Relaxed structures from a DFT study of Cr on Si's site in Si2CN4 (Aea2)

They can include metastable forms and reference structures, such as a clean host or a free molecule. Learned potentials proposed many of the starting structures, and made any amorphous part.

A periodic cell (C12CrN48Si23, charge -2, atomic moments summing to 3.2 μB), relaxed in r2SCAN with forces of up to 0.34 eV/Å left:
84
Lattice="10.9346 0 0 5.4673 -6.963 -7.2743 5.4673 6.963 -7.2743" pbc="T T T"
C 16.325 0.077 -14.338
N 19.282 -1.203 -11.894
N 13.721 -1.108 -11.865
C 19.111 -0.012 -11.926
N 18.928 1.18 -11.895
C 13.619 0.096 -11.811
N 13.519 1.289 -11.669
Si 7.638 -4.198 -9.765
Si 13.12 -4.098 -9.698
Si 15.89 -2.891 -9.707
Si 10.342 -2.817 -9.719
Si 16.904 2.774 -9.706
Si 11.428 2.859 -9.703
Si 8.673 4.133 -9.689
Si 14.197 4.175 -9.652
N 10.681 -1.162 -9.523
C 16.42 -0.065 -9.453
C 10.872 0.028 -9.504
N 16.537 1.141 -9.475
N 16.306 -1.26 -9.371
N 11.055 1.221 -9.434
N 17.017 -4.003 -9.198
N 11.6 -3.729 -8.958
N 8.847 -3.212 -8.96
N 14.347 -3.163 -8.96
N 7.483 3.124 -8.946
N 12.939 3.216 -8.943
N 15.703 3.741 -8.938
N 10.199 3.807 -8.942
Si 11.444 -4.07 -7.275
Si 8.708 -2.818 -7.277
Si 14.186 -2.784 -7.279
Si 7.659 2.81 -7.261
Si 13.069 2.839 -7.271
Si 15.864 4.079 -7.256
Si 10.339 4.208 -7.281
N 6.583 -6.297 -7.228
Cr 5.957 -4.44 -7.221
N 13.579 -1.19 -7.165
N 8.382 -1.144 -7.179
C 8.273 0.044 -7.084
C 13.486 0.006 -7.106
N 10.727 5.841 -7.056
C 5.948 6.634 -7.058
N 10.995 -5.689 -7.016
N 13.366 1.203 -6.997
N 8.189 1.245 -6.938
N 5.254 5.641 -6.809
N 12.97 -3.789 -6.532
N 10.277 -3.056 -6.531
N 15.647 -3.023 -6.495
N 6.116 3.035 -6.53
N 11.561 3.251 -6.537
N 14.332 3.741 -6.546
N 8.808 3.889 -6.54
N 7.605 -3.709 -6.426
Si 13.105 -4.144 -4.859
Si 4.878 -2.781 -4.851
Si 11.415 2.894 -4.851
Si 14.191 4.131 -4.888
Si 8.68 4.245 -4.856
Si 7.663 -4.057 -4.818
Si 10.392 -2.754 -4.834
Si 6 2.797 -4.834
N 10.973 1.263 -4.657
C 10.905 0.062 -4.616
N 10.831 -1.143 -4.523
C 5.433 0.01 -4.466
N 5.717 1.182 -4.46
N 5.153 -1.157 -4.392
N 12.97 3.182 -4.174
N 10.207 3.906 -4.152
N 11.584 -3.785 -4.105
N 6.125 -3.713 -4.082
N 3.376 -3.207 -4.076
N 8.888 -3.082 -4.05
N 7.5 3.23 -4.1
N 4.76 3.763 -4.119
N 2.769 1.161 -2.459
C 2.756 -0.03 -2.294
N 7.99 1.218 -2.178
N 2.766 -1.23 -2.113
C 8.202 0.032 -2.142
N 8.405 -1.155 -2.045

A periodic cell (C12CrN48Si23, charge -2, atomic moments summing to 3.2 μB), relaxed in r2SCAN with forces of up to 0.12 eV/Å left:
84
Lattice="10.9346 0 0 5.4673 -6.963 -7.2743 5.4673 6.963 -7.2743" pbc="T T T"
C 16.343 0.082 -14.347
N 19.371 -1.161 -11.92
N 13.771 -1.108 -11.896
C 19.16 0.025 -11.949
N 18.942 1.211 -11.92
C 13.634 0.089 -11.804
N 13.503 1.276 -11.633
Si 7.657 -4.165 -9.778
Si 13.155 -4.084 -9.705
Si 10.382 -2.806 -9.727
Si 15.901 -2.85 -9.734
Si 16.928 2.794 -9.733
Si 11.451 2.875 -9.714
Si 8.68 4.144 -9.677
Si 14.232 4.193 -9.669
N 10.686 -1.145 -9.526
C 10.903 0.042 -9.508
C 16.419 -0.031 -9.502
N 16.551 1.168 -9.547
N 16.287 -1.221 -9.401
N 11.111 1.231 -9.437
N 17.055 -3.912 -9.211
N 11.637 -3.717 -8.964
N 8.887 -3.212 -8.978
N 14.366 -3.127 -8.971
N 12.96 3.259 -8.96
N 10.214 3.814 -8.951
N 7.499 3.114 -8.949
N 15.725 3.73 -8.944
N 6.045 -6.199 -7.322
Si 11.476 -4.06 -7.285
Si 8.721 -2.87 -7.284
Si 14.178 -2.697 -7.3
N 13.483 -1.134 -7.258
Si 7.694 2.741 -7.274
Si 13.105 2.889 -7.29
Si 15.951 3.983 -7.254
Si 10.349 4.208 -7.29
Cr 5.846 -4.306 -7.237
C 13.478 0.065 -7.152
N 8.311 -1.218 -7.111
C 8.301 -0.019 -7.102
N 10.68 5.854 -7.058
C 5.846 6.584 -7.087
N 11.073 -5.692 -7.031
N 8.318 1.191 -7.04
N 13.449 1.264 -7.001
N 5.702 5.399 -6.762
N 8.825 3.844 -6.552
N 14.377 3.793 -6.567
N 7.65 -3.823 -6.459
N 12.998 -3.742 -6.547
N 10.296 -3.06 -6.544
N 15.633 -2.817 -6.479
N 6.131 2.843 -6.534
N 11.6 3.285 -6.546
Si 13.133 -4.108 -4.878
Si 10.408 -2.744 -4.853
Si 11.454 2.915 -4.864
Si 8.7 4.237 -4.88
Si 14.242 4.162 -4.902
Si 7.678 -4.074 -4.832
Si 4.888 -2.73 -4.824
Si 6.029 2.763 -4.819
N 11.04 1.278 -4.67
N 10.816 -1.123 -4.561
C 10.93 0.079 -4.641
N 5.182 -1.15 -4.253
C 5.463 0.016 -4.333
N 5.751 1.185 -4.31
N 13.013 3.212 -4.193
N 10.23 3.912 -4.174
N 11.616 -3.754 -4.123
N 6.136 -3.71 -4.102
N 3.387 -3.179 -4.068
N 8.902 -3.077 -4.071
N 7.532 3.227 -4.112
N 4.799 3.77 -4.131
N 2.728 1.174 -2.417
C 2.737 -0.019 -2.268
N 8.038 1.239 -2.164
N 2.763 -1.221 -2.093
C 8.265 0.056 -2.137
N 8.489 -1.129 -2.049

A periodic cell (C12CrN48Si23, charge +1, net moment 1 μB), relaxed in HSE06:
84
Lattice="10.9346 0 0 5.4673 -6.963 -7.2743 5.4673 6.963 -7.2743" pbc="T T T"
C 10.897 -0.076 -14.326
C 16.412 -0.007 -14.315
N 13.513 1.179 -11.964
N 19.279 -1.192 -11.869
C 13.674 -0.009 -11.913
C 19.14 -0.001 -11.899
N 19.005 1.19 -11.88
N 13.831 -1.192 -11.82
Si 7.731 -4.17 -9.72
Si 13.142 -4.166 -9.704
Si 10.428 -2.814 -9.708
Si 15.85 -2.794 -9.715
Si 11.459 2.808 -9.693
Si 16.936 2.803 -9.706
Si 8.726 4.135 -9.686
Si 14.194 4.138 -9.695
C 10.944 -0.006 -9.465
C 16.43 -0.016 -9.454
N 16.576 1.169 -9.454
N 10.798 -1.196 -9.429
N 16.286 -1.209 -9.394
N 11.092 1.182 -9.448
N 11.632 -3.795 -8.953
N 17.119 -3.776 -8.965
N 8.906 -3.177 -8.957
N 14.364 -3.193 -8.949
N 7.504 3.174 -8.945
N 12.97 3.178 -8.948
N 10.242 3.776 -8.946
N 15.707 3.751 -8.949
Cr 5.977 -4.154 -7.269
Si 11.47 -4.163 -7.278
Si 8.776 -2.765 -7.296
Si 14.155 -2.792 -7.29
Si 7.674 2.824 -7.27
Si 13.115 2.816 -7.272
Si 10.399 4.148 -7.27
Si 15.853 4.065 -7.274
N 5.59 -5.837 -7.07
C 13.639 0.008 -7.054
N 11.097 -5.782 -7.008
N 8.389 -1.164 -7.023
N 13.785 -1.182 -7.04
C 8.231 0.025 -7.039
N 8.074 1.208 -7.003
N 13.491 1.193 -7.019
N 5.278 5.712 -6.995
N 10.793 5.768 -7.021
N 12.984 -3.788 -6.526
N 7.523 -3.721 -6.527
N 10.253 -3.188 -6.528
N 15.682 -3.13 -6.503
N 6.153 3.146 -6.52
N 11.607 3.169 -6.518
N 8.877 3.808 -6.524
N 14.345 3.762 -6.521
Si 10.409 -2.821 -4.85
Si 14.198 4.149 -4.851
Si 7.678 -4.155 -4.833
Si 13.142 -4.151 -4.849
Si 4.933 -2.804 -4.804
Si 5.998 2.808 -4.84
Si 11.465 2.804 -4.843
Si 8.727 4.145 -4.847
N 5.342 -1.193 -4.585
N 10.776 -1.192 -4.607
C 5.473 0 -4.599
C 10.936 -0.005 -4.604
N 5.605 1.188 -4.562
N 11.095 1.184 -4.546
N 6.155 -3.798 -4.104
N 11.625 -3.791 -4.103
N 3.417 -3.178 -4.088
N 8.893 -3.19 -4.096
N 7.514 3.17 -4.101
N 12.989 3.168 -4.102
N 4.782 3.789 -4.106
N 10.245 3.78 -4.099
N 2.891 -1.197 -2.151
N 8.377 -1.197 -2.158
C 2.734 -0.013 -2.176
C 8.217 -0.01 -2.19
N 8.064 1.179 -2.168
N 2.57 1.177 -2.143

A periodic cell (C12CrN48Si23, net moment 2 μB), relaxed in HSE06 with forces of up to 0.19 eV/Å left:
84
Lattice="10.9346 0 0 5.4673 -6.963 -7.2743 5.4673 6.963 -7.2743" pbc="T T T"
C 10.865 -0.11 -14.266
C 16.403 0.008 -14.326
N 19.293 -1.186 -11.899
C 13.67 0.019 -11.88
C 19.14 0.004 -11.901
N 13.497 1.205 -11.863
N 18.984 1.191 -11.852
N 13.841 -1.168 -11.844
Si 7.714 -4.149 -9.722
Si 13.152 -4.15 -9.708
Si 10.43 -2.805 -9.715
Si 15.882 -2.82 -9.708
Si 11.459 2.833 -9.706
Si 16.942 2.798 -9.707
Si 8.717 4.144 -9.683
Si 14.211 4.145 -9.69
N 10.796 -1.174 -9.47
C 10.942 0.015 -9.485
C 16.402 -0.013 -9.466
N 11.087 1.205 -9.45
N 16.567 1.173 -9.465
N 16.231 -1.197 -9.412
N 11.645 -3.769 -8.953
N 17.129 -3.777 -9.014
N 8.922 -3.177 -8.966
N 12.973 3.192 -8.955
N 15.72 3.749 -8.95
N 14.381 -3.212 -8.944
N 7.516 3.151 -8.946
N 10.242 3.797 -8.948
Cr 5.917 -4.19 -7.258
Si 11.471 -4.142 -7.279
Si 8.75 -2.817 -7.293
Si 14.159 -2.786 -7.289
Si 7.693 2.797 -7.271
Si 13.13 2.824 -7.281
Si 15.886 4.06 -7.273
Si 10.403 4.157 -7.274
N 13.648 -1.188 -7.123
C 13.59 0.009 -7.094
N 5.396 -5.869 -6.971
N 11.079 -5.765 -7.029
N 8.366 -1.191 -7.048
C 8.246 -0.001 -7.049
N 8.133 1.192 -6.997
N 13.517 1.202 -7.021
N 5.393 5.659 -6.951
N 10.791 5.781 -7.023
N 7.549 -3.781 -6.525
N 12.987 -3.796 -6.526
N 10.262 -3.166 -6.531
N 15.673 -3.029 -6.496
N 6.165 3.094 -6.526
N 11.62 3.184 -6.53
N 8.882 3.81 -6.529
N 14.364 3.767 -6.532
Si 10.414 -2.811 -4.852
Si 11.474 2.823 -4.852
Si 14.213 4.149 -4.863
Si 8.742 4.17 -4.852
Si 7.677 -4.123 -4.847
Si 13.144 -4.145 -4.85
Si 4.925 -2.772 -4.809
Si 6.016 2.814 -4.838
N 10.795 -1.183 -4.596
C 10.944 0.007 -4.615
N 11.092 1.196 -4.582
N 5.281 -1.164 -4.454
C 5.463 0.019 -4.521
N 5.645 1.2 -4.521
N 6.155 -3.764 -4.108
N 11.628 -3.785 -4.103
N 3.41 -3.171 -4.084
N 8.9 -3.162 -4.093
N 7.529 3.196 -4.104
N 13.002 3.173 -4.123
N 4.797 3.799 -4.117
N 10.258 3.802 -4.113
C 2.734 -0.009 -2.188
C 8.224 -0.004 -2.188
N 2.633 1.186 -2.196
N 8.029 1.177 -2.204
N 2.831 -1.204 -2.127
N 8.418 -1.186 -2.122

A periodic cell (C12CrN48Si23, charge -1, net moment 3 μB), relaxed in HSE06 with forces of up to 0.15 eV/Å left:
84
Lattice="10.9346 0 0 5.4673 -6.963 -7.2743 5.4673 6.963 -7.2743" pbc="T T T"
C 16.403 0.02 -14.345
C 10.694 -0.121 -14.041
N 19.338 -1.186 -11.913
N 13.89 -1.146 -11.868
C 13.666 0.034 -11.866
C 19.121 -0.006 -11.894
N 13.442 1.209 -11.804
N 18.882 1.165 -11.817
Si 7.718 -4.146 -9.74
Si 13.175 -4.132 -9.711
Si 10.438 -2.8 -9.723
Si 15.928 -2.848 -9.705
Si 16.943 2.797 -9.709
Si 11.47 2.853 -9.719
Si 8.716 4.134 -9.683
Si 14.228 4.148 -9.698
N 10.789 -1.158 -9.509
C 10.943 0.031 -9.513
C 16.404 -0.016 -9.476
N 11.092 1.22 -9.468
N 16.545 1.176 -9.464
N 16.249 -1.201 -9.438
N 17.153 -3.809 -9.058
N 11.667 -3.744 -8.96
N 8.939 -3.186 -8.977
N 12.986 3.2 -8.961
N 15.734 3.76 -8.954
N 14.411 -3.219 -8.943
N 7.523 3.134 -8.944
N 10.248 3.804 -8.949
Si 11.481 -4.121 -7.288
Si 8.739 -2.848 -7.296
Si 14.188 -2.786 -7.279
Si 7.704 2.787 -7.269
Si 13.15 2.828 -7.29
Si 15.916 4.102 -7.277
Si 10.416 4.163 -7.279
Cr 5.873 -4.343 -7.242
N 13.6 -1.189 -7.185
N 11.07 -5.752 -7.073
N 8.363 -1.203 -7.077
C 8.252 -0.013 -7.059
C 13.572 0.006 -7.122
N 8.153 1.184 -6.989
N 13.524 1.203 -7.02
N 5.47 5.669 -6.973
N 10.799 5.792 -7.021
N 5.03 -5.924 -6.541
N 7.58 -3.822 -6.538
N 12.991 -3.798 -6.525
N 10.277 -3.146 -6.539
N 15.665 -2.991 -6.488
N 6.176 3.089 -6.537
N 11.639 3.196 -6.538
N 8.897 3.808 -6.536
N 14.384 3.775 -6.55
Si 7.667 -4.11 -4.871
Si 10.414 -2.806 -4.858
Si 11.495 2.834 -4.859
Si 14.241 4.145 -4.881
Si 8.765 4.184 -4.859
Si 13.141 -4.155 -4.849
Si 4.904 -2.765 -4.831
Si 6.042 2.813 -4.85
N 10.781 -1.172 -4.596
C 10.95 0.014 -4.629
N 11.113 1.202 -4.611
C 5.45 0.023 -4.502
N 5.713 1.191 -4.538
N 5.181 -1.14 -4.398
N 13.036 3.164 -4.153
N 11.628 -3.773 -4.104
N 6.163 -3.712 -4.106
N 3.411 -3.204 -4.071
N 8.905 -3.165 -4.1
N 7.548 3.218 -4.107
N 4.818 3.788 -4.124
N 10.277 3.808 -4.125
C 2.747 -0.018 -2.206
C 8.227 0.002 -2.204
N 2.672 1.178 -2.234
N 8.019 1.181 -2.227
N 2.818 -1.216 -2.125
N 8.427 -1.179 -2.136

A periodic cell (C12CrN48Si23, charge -2, net moment 4 μB), relaxed in HSE06:
84
Lattice="10.9346 0 0 5.4673 -6.963 -7.2743 5.4673 6.963 -7.2743" pbc="T T T"
C 21.411 -0.146 -14.37
C 16.427 0.027 -14.341
N 19.318 -1.196 -11.905
C 19.153 -0.008 -11.903
C 13.653 0.074 -11.89
N 13.359 1.236 -11.897
N 13.949 -1.092 -11.831
N 18.97 1.174 -11.835
Si 7.73 -4.204 -9.751
Si 13.183 -4.119 -9.7
Si 15.967 -2.943 -9.679
Si 10.429 -2.806 -9.71
Si 16.938 2.735 -9.683
Si 11.47 2.867 -9.704
Si 14.24 4.149 -9.674
Si 8.697 4.12 -9.636
N 10.772 -1.153 -9.526
C 10.946 0.032 -9.521
N 16.555 1.103 -9.451
N 11.118 1.22 -9.474
N 16.36 -1.29 -9.398
C 16.459 -0.1 -9.447
N 17.133 -4.011 -9.16
N 8.931 -3.204 -8.969
N 11.673 -3.732 -8.943
N 14.422 -3.225 -8.926
N 7.517 3.091 -8.915
N 12.979 3.22 -8.94
N 15.735 3.714 -8.934
N 10.236 3.784 -8.916
Si 11.495 -4.106 -7.268
Si 8.757 -2.821 -7.289
Si 14.195 -2.761 -7.26
N 13.513 -1.181 -7.285
Si 13.144 2.831 -7.271
Si 15.926 4.119 -7.263
Si 10.413 4.171 -7.255
N 15.569 -5.993 -7.219
Cr 5.825 -4.384 -7.197
N 8.529 -1.13 -7.177
C 13.522 0.009 -7.166
Si 7.703 2.802 -7.23
N 11.101 -5.746 -7.058
C 8.334 0.038 -7.053
N 13.511 1.204 -7.018
N 10.821 5.799 -7.03
N 8.169 1.22 -6.885
N 5.458 5.674 -6.915
N 14.386 3.773 -6.551
N 12.994 -3.776 -6.501
N 7.572 -3.668 -6.496
N 10.293 -3.142 -6.519
N 6.175 3.099 -6.515
N 11.632 3.2 -6.52
N 8.886 3.853 -6.516
N 15.62 -2.86 -6.414
Si 7.643 -4.042 -4.879
Si 14.247 4.139 -4.885
Si 13.153 -4.152 -4.834
Si 10.426 -2.828 -4.83
Si 4.871 -2.701 -4.784
Si 6.051 2.832 -4.832
Si 11.503 2.824 -4.837
Si 8.775 4.227 -4.835
N 11.118 1.178 -4.652
C 10.971 -0.01 -4.619
N 10.823 -1.201 -4.546
N 5.753 1.204 -4.529
C 5.443 0.052 -4.416
N 5.138 -1.095 -4.241
N 13.063 3.139 -4.17
N 11.624 -3.83 -4.082
N 6.148 -3.662 -4.078
N 8.916 -3.175 -4.067
N 7.546 3.269 -4.089
N 4.816 3.787 -4.11
N 10.279 3.805 -4.12
N 3.39 -3.196 -4.019
N 2.828 1.144 -2.319
N 7.97 1.171 -2.298
C 2.802 -0.047 -2.2
C 8.233 0.006 -2.217
N 8.472 -1.169 -2.115
N 2.787 -1.242 -2.037

A periodic cell (C12CrN48Si23, charge -3, net moment 5 μB), relaxed in HSE06 with forces of up to 0.10 eV/Å left:
84
Lattice="10.9346 0 0 5.4673 -6.963 -7.2743 5.4673 6.963 -7.2743" pbc="T T T"
C 21.338 -0.159 -14.334
C 16.42 0.046 -14.336
N 19.355 -1.186 -11.924
C 19.143 -0.006 -11.9
N 13.936 -1.103 -11.835
C 13.674 0.074 -11.818
N 18.897 1.163 -11.795
N 13.415 1.238 -11.742
Si 7.707 -4.183 -9.73
Si 13.182 -4.119 -9.707
Si 15.964 -2.943 -9.663
Si 10.431 -2.801 -9.716
Si 16.945 2.752 -9.691
Si 11.477 2.884 -9.706
Si 8.714 4.129 -9.658
Si 14.239 4.147 -9.682
N 10.777 -1.144 -9.534
C 16.45 -0.081 -9.454
C 10.941 0.044 -9.53
N 16.57 1.122 -9.452
N 11.097 1.235 -9.481
N 16.328 -1.268 -9.411
N 17.118 -3.994 -9.149
N 8.937 -3.191 -8.972
N 11.673 -3.73 -8.948
N 14.406 -3.213 -8.945
N 7.526 3.113 -8.924
N 12.988 3.212 -8.934
N 15.738 3.721 -8.941
N 10.243 3.797 -8.912
Si 11.511 -4.088 -7.268
Si 8.765 -2.84 -7.282
Si 14.231 -2.771 -7.267
N 13.507 -1.189 -7.299
Si 13.147 2.825 -7.266
Si 15.934 4.142 -7.27
Si 10.419 4.183 -7.252
N 8.501 -1.144 -7.154
C 13.51 -0.002 -7.171
Si 7.708 2.807 -7.241
N 15.302 -6.082 -7.124
N 11.089 -5.727 -7.058
Cr 5.912 -4.697 -7.1
C 8.324 0.029 -7.058
N 13.494 1.196 -7.009
N 10.818 5.815 -7.023
N 8.174 1.219 -6.916
N 5.489 5.683 -6.938
N 14.395 3.762 -6.55
N 13.012 -3.776 -6.504
N 7.65 -3.745 -6.495
N 10.328 -3.1 -6.528
N 15.661 -2.83 -6.462
N 6.179 3.103 -6.527
N 11.638 3.216 -6.512
N 8.893 3.849 -6.519
Si 7.638 -4.078 -4.887
Si 14.256 4.141 -4.888
Si 13.161 -4.153 -4.838
Si 10.422 -2.813 -4.832
Si 4.895 -2.72 -4.836
Si 6.056 2.829 -4.844
Si 11.507 2.846 -4.823
Si 8.774 4.227 -4.836
N 11.124 1.195 -4.655
C 10.968 0.008 -4.614
N 10.809 -1.181 -4.534
N 5.754 1.203 -4.542
C 5.435 0.049 -4.441
N 5.12 -1.094 -4.278
N 13.067 3.159 -4.162
N 11.635 -3.799 -4.087
N 6.174 -3.623 -4.059
N 8.92 -3.169 -4.071
N 7.55 3.257 -4.1
N 4.825 3.785 -4.115
N 10.276 3.818 -4.118
N 3.418 -3.216 -4.036
N 2.824 1.159 -2.347
N 7.96 1.168 -2.323
C 2.807 -0.031 -2.233
C 8.22 0.004 -2.224
N 2.807 -1.229 -2.086
N 8.449 -1.173 -2.117

A periodic cell (C12CrN48Si23, charge -4, net moment 4 μB), relaxed in HSE06:
84
Lattice="10.9346 0 0 5.4673 -6.963 -7.2743 5.4673 6.963 -7.2743" pbc="T T T"
C 16.37 -0.024 -14.311
C 10.729 0.02 -14.234
N 13.815 -1.186 -12.036
C 13.64 -0.001 -11.963
N 19.277 -1.215 -11.852
C 19.101 -0.029 -11.857
N 13.464 1.184 -11.85
N 18.905 1.154 -11.792
N 15.71 -3.101 -11.179
Si 7.986 -4.449 -9.804
Si 13.136 -4.068 -9.66
Si 10.402 -2.835 -9.698
N 15.461 -0.738 -9.697
Si 11.526 2.837 -9.711
Si 16.959 2.919 -9.66
Si 8.784 4.12 -9.664
Si 14.232 4.185 -9.713
Si 15.76 -2.465 -9.502
N 10.777 -1.194 -9.469
C 10.989 -0.011 -9.499
C 16.038 0.291 -9.518
N 11.194 1.169 -9.488
N 16.636 1.316 -9.293
N 8.902 -3.222 -8.961
N 13.047 3.193 -8.981
N 15.761 3.92 -8.953
N 11.581 -3.837 -8.94
N 14.159 -2.983 -8.88
N 7.54 3.222 -8.909
N 10.28 3.738 -8.934
Cr 16.696 -3.983 -7.821
Si 11.458 -4.174 -7.251
Si 8.718 -2.877 -7.28
Si 13.146 2.879 -7.257
Si 15.945 4.247 -7.252
Si 14.081 -2.692 -7.183
Si 7.705 2.815 -7.245
Si 10.487 4.053 -7.227
N 8.477 -1.183 -7.12
C 8.251 -0.011 -7.106
N 8.036 1.17 -7.055
N 13.666 1.252 -7.073
N 10.69 5.767 -7.08
N 16.015 -5.781 -7.002
C 13.528 0.061 -7.021
N 11.107 -5.8 -6.947
N 13.387 -1.132 -6.927
N 5.512 5.765 -6.851
N 11.701 3.2 -6.552
N 14.416 3.849 -6.568
N 7.566 -3.784 -6.539
N 12.957 -3.821 -6.483
N 10.279 -3.165 -6.531
N 15.579 -2.848 -6.473
N 6.186 3.169 -6.528
N 8.951 3.717 -6.48
Si 7.647 -4.127 -4.928
Si 4.915 -2.772 -4.852
Si 10.403 -2.816 -4.856
Si 6.045 2.834 -4.855
Si 14.219 4.115 -4.894
Si 13.141 -4.161 -4.819
Si 8.812 4.139 -4.813
N 5.75 1.177 -4.652
N 10.864 1.209 -4.715
N 10.752 -1.187 -4.577
C 10.817 0.014 -4.636
C 5.501 0.011 -4.518
N 5.265 -1.152 -4.329
N 13.152 3.044 -4.163
N 11.633 -3.756 -4.074
N 6.157 -3.749 -4.11
N 3.425 -3.219 -4.051
N 8.903 -3.189 -4.099
N 7.536 3.213 -4.076
N 4.814 3.784 -4.11
Si 11.465 2.623 -3.924
N 3.524 1.105 -2.42
C 3.234 -0.056 -2.287
N 11.844 2.132 -2.298
N 8.358 -1.132 -2.216
C 8.231 0.063 -2.207
N 8.085 1.253 -2.166
N 2.953 -1.211 -2.115

A periodic cell (C12CrN48Si23, charge +1, net moment 1 μB), relaxed in DD-RSH-CAM:
84
Lattice="10.9346 0 0 5.4673 -6.963 -7.2743 5.4673 6.963 -7.2743" pbc="T T T"
C 10.899 -0.136 -14.346
C 16.399 0.004 -14.343
N 19.311 -1.185 -11.918
C 13.677 0.008 -11.901
C 19.138 -0.005 -11.932
N 13.486 1.184 -11.916
N 18.962 1.173 -11.903
N 13.87 -1.169 -11.843
Si 7.766 -4.177 -9.742
Si 13.14 -4.165 -9.695
Si 10.429 -2.802 -9.702
Si 15.82 -2.761 -9.73
Si 11.456 2.82 -9.689
Si 16.944 2.809 -9.696
Si 8.722 4.129 -9.673
Si 14.203 4.142 -9.676
N 10.752 -1.171 -9.468
C 10.932 0.007 -9.494
C 16.466 -0.019 -9.464
N 16.641 1.149 -9.483
N 11.112 1.183 -9.478
N 16.295 -1.206 -9.397
N 17.147 -3.703 -8.963
N 11.646 -3.757 -8.933
N 8.917 -3.206 -8.938
N 14.385 -3.223 -8.929
N 7.495 3.192 -8.919
N 12.956 3.211 -8.936
N 15.696 3.702 -8.928
N 10.228 3.765 -8.928
Si 11.475 -4.153 -7.266
Si 8.781 -2.798 -7.268
Si 14.156 -2.79 -7.272
Si 7.679 2.803 -7.256
Si 13.108 2.817 -7.272
Si 15.861 4.031 -7.259
Si 10.393 4.158 -7.263
Cr 5.96 -4.187 -7.166
N 5.583 -5.911 -7.106
N 8.434 -1.172 -7.07
N 13.781 -1.172 -7.101
C 8.249 0.005 -7.076
C 13.606 0.006 -7.1
N 13.425 1.178 -7.063
N 11.12 -5.783 -7.05
N 8.065 1.179 -7.043
N 5.276 5.659 -7
N 10.74 5.792 -7.047
N 12.978 -3.772 -6.508
N 7.557 -3.726 -6.487
N 10.264 -3.193 -6.505
N 15.654 -3.113 -6.468
N 6.165 3.123 -6.5
N 11.616 3.208 -6.507
N 14.357 3.715 -6.508
N 8.883 3.784 -6.509
Si 14.206 4.148 -4.857
Si 13.145 -4.154 -4.84
Si 7.694 -4.132 -4.811
Si 4.925 -2.787 -4.785
Si 10.42 -2.812 -4.836
Si 6.001 2.805 -4.824
Si 11.465 2.814 -4.848
Si 8.72 4.158 -4.845
N 10.761 -1.17 -4.623
C 5.461 0.01 -4.569
C 10.941 0.006 -4.623
N 11.122 1.186 -4.575
N 5.278 -1.167 -4.55
N 5.641 1.184 -4.539
N 6.167 -3.76 -4.089
N 11.642 -3.767 -4.081
N 3.424 -3.204 -4.062
N 8.918 -3.191 -4.068
N 7.507 3.201 -4.082
N 12.983 3.19 -4.1
N 4.772 3.769 -4.089
N 10.235 3.769 -4.091
N 2.899 -1.186 -2.179
N 8.433 -1.178 -2.166
C 2.695 -0.02 -2.201
C 8.228 -0.005 -2.2
N 2.478 1.16 -2.177
N 8.03 1.171 -2.191

A periodic cell (C12CrN48Si23, net moment 2 μB), relaxed in DD-RSH-CAM with forces of up to 0.12 eV/Å left:
84
Lattice="10.9346 0 0 5.4673 -6.963 -7.2743 5.4673 6.963 -7.2743" pbc="T T T"
C 10.875 -0.124 -14.294
C 16.401 0.008 -14.344
N 13.868 -1.16 -11.877
N 19.333 -1.174 -11.926
C 13.668 0.016 -11.9
C 19.145 0.004 -11.926
N 13.468 1.19 -11.881
N 18.954 1.179 -11.885
Si 7.706 -4.141 -9.711
Si 13.152 -4.148 -9.689
Si 10.428 -2.807 -9.697
Si 15.879 -2.814 -9.701
Si 11.458 2.832 -9.691
Si 16.94 2.801 -9.693
Si 8.715 4.147 -9.671
Si 14.21 4.147 -9.676
N 10.763 -1.165 -9.489
N 16.194 -1.18 -9.45
C 10.943 0.013 -9.5
C 16.4 -0.008 -9.492
N 11.121 1.191 -9.471
N 16.603 1.165 -9.49
N 17.132 -3.747 -8.999
N 11.654 -3.75 -8.93
N 8.929 -3.201 -8.941
N 14.392 -3.227 -8.92
N 7.501 3.184 -8.921
N 12.96 3.219 -8.933
N 15.704 3.72 -8.927
N 10.228 3.772 -8.927
Si 11.472 -4.141 -7.264
Si 8.755 -2.817 -7.274
Si 14.161 -2.786 -7.269
Si 7.687 2.797 -7.257
Si 13.124 2.827 -7.268
Si 15.882 4.051 -7.259
Si 10.399 4.158 -7.262
Cr 5.934 -4.194 -7.247
N 11.113 -5.777 -7.053
N 8.403 -1.182 -7.069
N 13.708 -1.172 -7.127
C 8.246 -0.003 -7.072
C 13.598 0.013 -7.105
N 5.453 -5.893 -7.003
N 8.094 1.178 -7.032
N 13.478 1.196 -7.046
N 5.359 5.655 -6.988
N 10.755 5.793 -7.046
N 7.551 -3.756 -6.492
N 12.975 -3.771 -6.503
N 10.255 -3.188 -6.506
N 15.657 -3.071 -6.471
N 6.172 3.115 -6.502
N 11.627 3.211 -6.508
N 14.371 3.741 -6.512
N 8.89 3.784 -6.51
Si 14.214 4.149 -4.852
Si 7.681 -4.126 -4.826
Si 13.142 -4.145 -4.835
Si 4.919 -2.773 -4.798
Si 10.414 -2.808 -4.836
Si 6.015 2.813 -4.823
Si 11.472 2.827 -4.839
Si 8.736 4.165 -4.842
N 10.762 -1.168 -4.621
C 5.465 0.018 -4.552
C 10.945 0.01 -4.637
N 5.676 1.188 -4.552
N 11.127 1.188 -4.611
N 5.251 -1.152 -4.499
N 11.638 -3.76 -4.079
N 6.163 -3.741 -4.086
N 3.422 -3.198 -4.06
N 8.911 -3.186 -4.069
N 7.515 3.217 -4.077
N 12.991 3.199 -4.103
N 4.784 3.774 -4.091
N 10.24 3.777 -4.093
N 2.874 -1.185 -2.159
N 8.446 -1.172 -2.151
C 2.732 -0.001 -2.208
C 8.225 -0.001 -2.206
N 2.586 1.182 -2.213
N 8.006 1.169 -2.22
